Simulation summary

Q: What does r2SCAN+rVV10 give for Al$_2$SeS$_2$ (I4$_1$md, No. 109)?
A: The density is 2.72 g/cm³, the energy above competing phases is 20 meV/atom and the cohesive energy is 4.42 eV/atom.

Q: What does r2SCAN+U give for a neutral O vacancy defect in Li$_2$NiSiO$_4$ (lithium nickel orthosilicate) (Pmn2$_1$, No. 31)?
A: The change of the net moment by a vacancy is 0.00 μB.

Q: What does r2SCAN+U give for Cu$_{11}$V$_6$O$_{26}$ (P$\bar{1}$, No. 2)?
A: The formation energy is -1.56 eV/atom.

Task: estimate the G0W0@r2SCAN result for CdZn$_2$S$_3$ (Cc, No. 9).
Answer: calculated band gap by G0W0 3.15 eV

Task: estimate the r2SCAN+rVV10 result for vacancy-ordered double perovskite rubidium hexachlorohafnate.
Answer: net magnetic moment 0.00 μB/atom

Task: estimate the r²SCAN result for Pd$_4$Se (P$\bar{4}$2$_1$c, No. 114).
Answer: net magnetic moment 0.00 μB/atom

Q: What does band alignment in G0W0 (on r2SCAN's bands) give for the (100) surface of stibnite Sb2S3 (Pnma)?
A: The ionisation energy by G0W0 at the most stable face is 6.19 eV and the electron affinity by G0W0 is 4.27 eV.

Task: estimate the the study of doping limits (r2SCAN, against HSE06's band edges) result for stannite CuZn$_2$InS$_4$.
Answer: n-type doping limit below the conduction-band bottom 0.44 eV, p-type doping limit above the valence-band top 0.43 eV and higher doping limit 0.44 eV

Q: What does r²SCAN give for GdCrO$_4$ (gadolinium chromate(V)) (I4$_1$/amd, No. 141) (remark: the magnetic order is undecided)?
A: The net magnetic moment is 0.17 μB/atom.
Experiment gives it a saturation moment per atom of 1.312 μB (powder, 4 K, SQUID magnetometry at 9 T).

Task: estimate the HSE06+D3 result for Ag$_2$ZnSiSe$_3$S (Cm, No. 8).
Answer: calculated band gap 1.67 eV

Q: What does r2SCAN+rVV10 give for Hf$_2$Zr$_2$N$_3$ (C2/m, No. 12)?
A: The bulk modulus is 224 GPa.

Task: estimate the an estimate of Ce³⁺'s light (PBEsol ΔSCF and a learned potential's force constants, scaled to measurement) result for alforsite (barium chloride phosphate).
Answer: estimated energy of Ce³⁺'s 5d-4f emission 3.52 eV

Task: estimate the r2SCAN+U result for Cu$_4$Al$_7$SbO$_{16}$ (P2/m, No. 10).
Answer: density 4.94 g/cm³, energy above competing phases 88 meV/atom and states at Fermi level 0.24 per eV per atom

Task: estimate the r²SCAN result for the (31-1) surface of Ti4Zn2O (C2/m).
Answer: surface energy 1.75 J/m2

Q: What does r²SCAN give for IrSi$_{64}$ (R$\bar{3}$m, No. 166)?
A: The elongation of the equilibrium shape is 1.09, the flatness of the equilibrium shape is 1, the share of the equilibrium shape on its main form of face is 30 %, the mean surface energy of the equilibrium shape is 1.396 J/m², the formation energy of a 5 nm particle is 0.248 eV per atom and the sphericity of the equilibrium shape is 0.96.

Task: estimate the r²SCAN result for Ca$_3$Mg$_7$Pt$_4$ (C2/m, No. 12).
Answer: density 5.94 g/cm³, energy above competing phases 33 meV/atom, cohesive energy 3.64 eV/atom and states at Fermi level 0.38 per eV per atom

Q: What does HSE06 give for Ag$_2$SiF$_6$ (silver fluosilicate) (C2/m, No. 12)?
A: The calculated band gap is 4.52 eV.

Task: estimate the r2SCAN+rVV10 result for the (0001) face of LiNbO$_2$ (lithium niobite) (P6$_3$/mmc, No. 194).
Answer: semilocal electron affinity -0.40 eV and semilocal ionisation energy 1.45 eV

Q: What does r²SCAN give for the (010) face of Ca$_4$Al$_2$N (Cmmm, No. 65) (remark: on the Ca2N side of (010), next to Ca and N)?
A: The energy of H2's fragments side by side in r2SCAN is -1.93 eV.

Q: What does the study of a defect (r2SCAN, against HSE06's band edges) give for Cu at an interstitial site in barium tetragermanate-type BaSi$_4$O$_9$ (P321, No. 150)?
A: The defect's formation energy in mid-gap, under the growth that favours it is 2.44 eV and the interstitial's formation energy in mid-gap, from its element is 2.44 eV.

Q: What does r2SCAN+rVV10 give for the (111) surface of half-Heusler LiMgP (F-43m) (remark: may be polar)?
A: The surface energy is 0.91 J/m2.

Task: estimate the r2SCAN+rVV10 result for K$_3$SnTe$_3$ (P2$_1$/c, No. 14).
Answer: elongation of the equilibrium shape 1.1, flatness of the equilibrium shape 1.02, share of the equilibrium shape on its main form of face 32 %, mean surface energy of the equilibrium shape 0.28 J/m², formation energy of a 5 nm particle -0.897 eV per atom and sphericity of the equilibrium shape 0.914

Task: estimate the r²SCAN result for Zr$_3$Fe$_4$Si$_4$ (Immm, No. 71).
Answer: mean energy of a set of vacancies 2.20 eV

Task: estimate the r²SCAN result for He at an interstitial site in orthorhombic magnesium silicon nitride.
Answer: binding energy of one added He atom -1.69 eV, volume that one added He atom takes up 3.2 Å³ and change of the cell's net moment with one He atom added 0.00 μB